Simulation summary

formula	symmetry	system	measured	method	remark	result
CdHgZn2S4	P3m1	at 4 GPa	-	HSE06@PBE	-	theoretical energy band gap 1.7 eV
Fe6MnPdPt2	P4mm, no. 99	+1% [001] uniaxial strain, lateral dimensions fixed	-	GGA-PBEsol	-	electronic DOS in a window of about ±0.2 eV centered on the Fermi energy 0.895 states/eV per atom; degree of spin polarisation around EF -16.21 %; maximum local spin moment 2.902 μ_B; strain energy per atom 1.044 meV per atom; axial stress under uniaxial loading (tensile positive) 2.734 GPa
BrCl2CsPb	P4/mmm, no. 123	(100) plane strained biaxially by +2.4%	unstrained BrCl2CsPb (alloy, Pnma): band gap 2.88 eV	DFT-LDA	-	theoretical energy band gap 1.8 eV
GeSi7Ta2W2	Imm2, no. 44	-	-	DFT-LDA	-	electronic DOS in a window of about ±0.4 eV centered on the Fermi energy 0.260 states/eV per atom
MoNi6Si6	P6/mmm, no. 191	-	-	GFN1-xTB (tight binding)	-	V/N 14 Å^3/atom
Ca2FSb	P4/mmm, no. 123	-	-	GGA-PBE	-	V/N 25 Å^3/atom
O2PbZn	P4mm, no. 99	uniaxially strained by +1.2% along [110]	-	rev-vdW-DF2	-	strain energy per atom 1.217 meV per atom; axial stress under uniaxial loading (tensile positive) 2.016 GPa
C15 LaNi2	Fd-3m	-	a = 7.312 Å (diffraction)	GGA-PBE	-	D_calc 8.488 g/cm³; average nearest-neighbour interatomic distance 2.757 Å; a-axis length 7.375 Å; mean distance between the lanthanum site and the 16 closest atoms 3.091 Å
ZnMn2S4	Fd-3m	-	-	MACE-MPA-0 (machine-learned potential)	-	V/N 18 Å^3/atom
Hg2SeTe	P3m1	-	-	Stillinger-Weber (force field)	-	lowest q = 0 optical phonon frequency ν_opt (minus sign if imaginary) 41.24 cm⁻¹
matlockite-type ILaO	-	-	-	GGA-PBE	-	lowest q = 0 optical phonon frequency ν_opt (minus sign if imaginary) 49.01 cm⁻¹; one-third of the trace of the high-frequency dielectric tensor 4.245; directionally averaged long-wavelength refractive index 2.060; refractive index difference ne − no -0.266
WMoN2	Cc	-3% biaxial strain in the (001) plane, other dimensions held	-	r2SCAN meta-GGA	-	theoretical energy band gap 0.0 eV
2H-WTe2	P63/mmc	-	WTe2 (Pmn21): Young's modulus 149.1 GPa (monolayer)	LDA+SOC	-	Hill shear modulus 38.71 GPa; Young's modulus E in the Hill approximation 90.26 GPa; C11 147.4 GPa; C12 26.47 GPa; C13 13.97 GPa
P2Pt	C2/c, no. 15	-	-	GGA-PBE	doubtful: the gap is so narrow that the bands may be inverted	orientationally averaged effective hole mass (harmonic average) 0.609 m₀
β-Ge3N4	P63/m	+1% biaxial strain in the (0001) plane	unstrained Ge3N4 (phase not stated): density 5.25 g/cm³ (300 K); unstrained Ge3N4 (β, P63/m): a = 8.032, c = 3.078 Å	GGA-PBE	-	a-axis length 8.211 Å; unit-cell edge length c 3.101 Å; D_calc 5.024 g/cm³; average nearest-neighbour interatomic distance 1.861 Å; shortest Ge–neighbor distance in the first coordination shell 1.861 Å; distance from germanium to the furthest atom in its first coordination sphere 1.877 Å
GeSi6Sn	P-42m, no. 111	-	-	DFT-LDA	-	V/N 22 Å^3/atom
V3NbC4	Cmmm	on the lattice of Ta3NbC4	-	DFT-LDA	-	theoretical energy band gap 0.0 eV
Br12Cs3In2Li2Rb	R3m, no. 160	-	-	r2SCAN meta-GGA	-	orientationally averaged effective hole mass (harmonic average) 1.289 m₀
Cs2AgInI6	P4/mmm	-	-	GGA-PBEsol	-	enthalpy of formation -1.0 eV per atom
cubic perovskite F3MgRb	Pm-3m, no. 221	-	-	GGA-PBEsol	-	lowest q = 0 optical phonon frequency ν_opt (minus sign if imaginary) 143.2 cm⁻¹; one-third of the trace of the high-frequency dielectric tensor 2.254; directionally averaged long-wavelength refractive index 1.501; refractive index difference ne − no 0.000
Ca4Mg7Zn	Amm2	-	-	GGA-PBEsol	-	V/N 26 Å^3/atom
Au2CoNiSn4	C2/m, no. 12	(001) plane strained biaxially by -1.5%	-	WC	-	V/N 19 Å^3/atom
AlNbO6Pb2	Pmm2, no. 25	-	-	GGA-PBEsol	doubtful	CBM effective mass 1.19 m₀
C2SiTi	P3m1, no. 156	-	-	GGA-PBEsol	-	theoretical smallest direct gap 1.298 eV